Computed values

| crystal | space group | system | method | remark | result | experimental value |
|---|---|---|---|---|---|---|
| hexagonal-diamond Ge | P63/mmc | +2.4% biaxial strain in the (0001) plane | PBEsol | - | volume 23.8 Å³ per atom | unstrained Ge (Fd-3m): volume = 22.64 Å³/atom (298 K, diffraction) |
| Ti$_{4}$Ag | I4/mmm, #139 | - | SevenNet-l3i5 (machine-learned potential) | without LO-TO splitting | highest zone-center phonon 225 cm⁻¹ | - |
| K$_{2}$Na$_{2}$OSe | P4mm, #99 | under biaxial strain of +1.6% in the (100) plane | mBEEF | - | volume 23.0 Å³ per atom | - |
| PbO$_{2}$ | Pnnm, #58 | under 1.5 GPa pressure | HSE06 | - | calculated band gap 0.37 eV | PbO2 (β, P42/mnm) at ambient pressure: optical gap = 1.7 eV |
| LiBeSb | P4/nmm, #129 | - | PET-MAD-S 1.6 (machine-learned potential) | without LO-TO splitting | highest zone-center phonon 413 cm⁻¹ | - |
| AuInAg2 | P4/mmm | - | PET-OMat-S (machine-learned potential) | - | bulk modulus 70 GPa | - |
| ZrSiO$_{4}$ | I-4m2, #119 | - | HSE06 | - | volume 23.2 Å³ per atom | ZrSiO4 (I41/amd): volume = 10.91 Å³/atom (diffraction) |
| InGa$_{5}$Se$_{5}$S | Cm, #8 | under 1 GPa pressure | rVV10 | - | volume 25.1 Å³ per atom | - |
| In$_{3}$GaN$_{2}$As$_{2}$ | Cm, #8 | under biaxial strain of +0.5% in the (010) plane | HSE06 | - | calculated band gap 0.00 eV | - |
| Sc3N2 | P-3m1 | +1% biaxial strain in the (0001) plane | r2SCAN | - | volume 14.4 Å³ per atom | - |
| ScZr$_{2}$Al | I-4m2, #119 | - | HSE06 | - | formation energy -0.25 eV per atom | - |
| Y2PBi | P4/nmm | - | r2SCAN | without LO-TO splitting | highest zone-center phonon 335 cm⁻¹ | - |
| MgGaScSe2Te2 | C2 | on the lattice of MgGaAlSe2Te2 | r2SCAN | without LO-TO splitting | highest zone-center phonon 300 cm⁻¹ | - |
| Hf$_{4}$AuGa | I422, #97 | - | PET-MAD-S 1.6 (machine-learned potential) | - | bulk modulus 117 GPa | - |
| Al$_{6}$N$_{5}$P | P31m, #157 | under biaxial strain of -2.4% in the (0001) plane | LAK | - | volume 11.4 Å³ per atom | - |
| PtGe$_{2}$ | Pnnm, #58 | - | r2SCAN | - | density of states within about 0.2 eV of the Fermi level 0.336 states/eV per atom; Drude plasma energy (mean over directions) 4.334 eV; resistivity times mean free path, ρλ (mean over directions) 17.11 10⁻¹⁶ Ω m² | - |